compound	symmetry	system	theory	result	observed
tetragonal cadmium tin selenide Cd3SnSe4	I-42m, tetragonal	Pb_Sn, 1 in 4	DD-r²SCANH	calculated widest band gap in the vicinity of the Fermi level 1.787 eV; calculated energy gap between occupied and unoccupied states 1.787 eV	-
H3GaNF3	C2	-	DD-r²SCANH	calculated widest band gap in the vicinity of the Fermi level 10.81 eV; calculated energy gap between occupied and unoccupied states 10.81 eV	-
MgCu2SiSe4	Pmn21	Ag substituting for Si, 1 in 4	HSE	calculated widest band gap in the vicinity of the Fermi level 1.787 eV; calculated energy gap between occupied and unoccupied states 0.000 eV	-
rhombohedral rubidium potassium lead iodide RbKPb2I6	R3, rhombohedral	H_i^×, 30-atom cell	HSE	calculated widest band gap in the vicinity of the Fermi level 2.451 eV; calculated energy gap between occupied and unoccupied states 0.000 eV	-
pyrite-type SnO2	Pa-3, cubic	-	r²SCAN+SOC	calculated widest band gap in the vicinity of the Fermi level 1.620 eV; calculated energy gap between occupied and unoccupied states 1.620 eV	SnO2 (rutile, P42/mnm): band gap = 3.5 eV
trigonal scandium indium nitride ScInN2	P3m1, trigonal	Pb_Sc (site 1 of 3), 1 in 9	HSE	calculated widest band gap in the vicinity of the Fermi level 1.033 eV; calculated energy gap between occupied and unoccupied states 0.326 eV; total spin moment per cell 0.990 μ_B; largest single-site spin moment (m_max) 0.153 μ_B	-
HfO2	Pca21	Ca substituting for Hf, 1 in 8	HISS	calculated widest band gap in the vicinity of the Fermi level 3.787 eV; calculated energy gap between occupied and unoccupied states 2.633 eV; total spin moment per cell 2 μ_B; largest single-site spin moment (m_max) 0.800 μ_B	undoped HfO2 (phase not stated): band gap = 5.5 eV (bulk)
delafossite AgAlO2	R-3m, rhombohedral	Te_Ag, 25% Te	MS2	calculated widest band gap in the vicinity of the Fermi level 1.216 eV; calculated energy gap between occupied and unoccupied states 0.000 eV	undoped AgAlO2 (3-layer polytype, R-3m): band gap = 3.2 eV (powder, diffuse reflectance)
monoclinic scandium indium gallium nitride Sc3In3Ga2N8	C2/m, monoclinic	-	HISS	calculated widest band gap in the vicinity of the Fermi level 3.063 eV; calculated energy gap between occupied and unoccupied states 3.063 eV	-
Hf2ZrSn2Se10	P-3m1	-	r²SCAN0	calculated widest band gap in the vicinity of the Fermi level 2.000 eV; calculated energy gap between occupied and unoccupied states 2.000 eV	-
SnPtO4	-	sheet	mBEEF	calculated widest band gap in the vicinity of the Fermi level 2.547 eV; calculated energy gap between occupied and unoccupied states 2.547 eV	-
orthorhombic InGa3P3As	Amm2, orthorhombic	-	HLE17	calculated widest band gap in the vicinity of the Fermi level 1.151 eV; calculated energy gap between occupied and unoccupied states 1.151 eV	-